Computed values

* LiNbO3-type zinc metatitanate (R3c, #161), Zn-site Cd (CdZn), 1 in 8: HSE06 calculated largest gap near EF 4.532 eV, calculated E_LUMO − E_HOMO 4.532 eV; vs lab value: undoped ZnTiO3 (R-3): band gap = 3.06 eV
* orthorhombic ordered Sc0.5In0.375Al0.125N (Pmm2, #25), neutral Al-on-Sc antisite (AlSc) (site 1 of 3), 32-atom cell: LDA calculated largest gap near EF 0.437 eV, calculated E_LUMO − E_HOMO 0.437 eV
* tetragonal Na2CdTiO4 (I-4, #82), O-site P (PO), 1 in 16: HISS (remark: doubtful) calculated largest gap near EF 2.162 eV
* gamma-silver sulfide iodide, I-site Br (BrI), 1 in 9: PBEsol calculated largest gap near EF 0.524 eV, calculated E_LUMO − E_HOMO 0.524 eV; vs lab value: undoped Ag3SI (β, Pm-3m): optical gap = 1.11 eV (298 K, annealed, photoacoustic spectroscopy)
* tetragonal Fr5HF4 (I4/m, #87): PBEsol calculated largest gap near EF 2.686 eV, calculated E_LUMO − E_HOMO 2.686 eV
* triclinic TiAgF6 (P-1, #2), neutral Ag monovacancy (VAg), 32-atom cell: r2SCAN calculated largest gap near EF 2.804 eV, calculated E_LUMO − E_HOMO 0.000 eV
* rhombohedral CoHfF6 (R-3, #148), neutral O interstitial (O_i), 32-atom cell: HSE06 (remark: doubtful) calculated largest gap near EF 2.779 eV, calculated E_LUMO − E_HOMO 0.000 eV
* pinchite (Hg5O4Cl2), O-site S (SO), 1 in 16: PBEsol calculated largest gap near EF 0.319 eV, calculated E_LUMO − E_HOMO 0.319 eV
* tetragonal ordered GaP0.75As0.25 (I-42m, #121), Ga-site Zn (ZnGa), 12.5% Zn: r2SCAN calculated largest gap near EF 1.419 eV, calculated E_LUMO − E_HOMO 0.000 eV; vs lab value: GaP0.75As0.25 (alloy, F-43m): band gap = 2.12 eV (300 K, indirect, single-crystal epitaxial film, optical measurement)
* tetragonal Sr2OTe (P4/nmm, #129), neutral O self-interstitial (O_i), 32-atom cell: r2SCAN calculated largest gap near EF 1.890 eV, calculated E_LUMO − E_HOMO 1.890 eV
* triclinic ordered PbS0.5Se0.25Te0.25 (P-1, #2), Te-site Bi (BiTe), 1 in 4: r2SCAN calculated largest gap near EF 0.592 eV, calculated E_LUMO − E_HOMO 0.000 eV
* wurtzite gallium nitride (P63mc, #186), Ga-site Te (TeGa), 1 in 18: PBEsol+D3(BJ) calculated largest gap near EF 0.886 eV, calculated E_LUMO − E_HOMO 0.000 eV; vs lab value: undoped GaN (P63mc): band gap = 3.4 eV (bulk)
* triclinic K3H2GeNO3 (P-1, #2), neutral H monovacancy (VH) (site 2 of 2), 40-atom cell: GW (G0W0 from HSE06) calculated largest gap near EF 4.278 eV, calculated E_LUMO − E_HOMO 4.278 eV
* rhombohedral Ba2LaNbO6 (R-3, #148): HSE06 calculated largest gap near EF 4.685 eV, calculated E_LUMO − E_HOMO 4.685 eV
* CrPO5 (Cc), W substituting for Cr, 1 in 4: r2SCAN+rVV10 (remark: doubtful) calculated largest gap near EF 0.693 eV
* TiS2, Te substituting for S in a sheet, 1 in 24: HSE06 calculated largest gap near EF 0.658 eV, calculated E_LUMO − E_HOMO 0.658 eV
* tetragonal Ba2Ag2SeTeF2 (P4mm, #99), neutral Ag-on-Se antisite (AgSe), 32-atom cell: HSE06 (remark: doubtful) calculated largest gap near EF 1.559 eV, net spin magnetic moment per cell 1 μ_B
* Cs3MnH5 (I4/mcm), neutral H interstitial, 36-atom cell: HSE06 calculated largest gap near EF 2.929 eV, calculated E_LUMO − E_HOMO 2.929 eV, net spin magnetic moment per cell 19 μ_B, maximum atom-resolved spin moment 3.789 μ_B
* monoclinic CuWO4 (copper tungstate) (P21/c, #14): HSE06 (remark: not the ground state) calculated largest gap near EF 1.970 eV, calculated E_LUMO − E_HOMO 1.970 eV, maximum atom-resolved spin moment 0.779 μ_B; vs lab value: CuWO4 (triclinic cuproscheelite, P-1): ordered moment = 0.67 μB (for Cu); CuWO4 (triclinic, wolframite-related, P-1): band gap = 2.3 eV (300 K, optical absorption)
* In3GaAl2P6 (Cm), neutral P-on-Al antisite (site 2 of 2), 36-atom cell: LDA calculated largest gap near EF 0.414 eV, calculated E_LUMO − E_HOMO 0.206 eV
* monoclinic MgY2HfO6 (P21/c, #14), neutral O monovacancy (VO) (site 3 of 3), 40-atom cell: PBEsol calculated largest gap near EF 3.002 eV, calculated E_LUMO − E_HOMO 1.544 eV
* Ba3Sc2Sb4 (C2/m): HSE06 calculated largest gap near EF 0.424 eV, calculated E_LUMO − E_HOMO 0.424 eV
* trigonal TiSi7C8 (P3m1, #156), C-site N (NC) (site 4 of 8), 4.17% N: B3PW91 (remark: doubtful: a hybrid seldom loses a moment, so this one has probably kept a false state from its start) calculated largest gap near EF 1.506 eV, calculated E_LUMO − E_HOMO 0.000 eV, net spin magnetic moment per cell 0.111 μ_B, maximum atom-resolved spin moment 0.050 μ_B
* Pb6SnSe4Te3 (Cm), Al substituting for Pb (site 3 of 6), 1 in 18: HSE06 calculated largest gap near EF 0.726 eV, calculated E_LUMO − E_HOMO 0.000 eV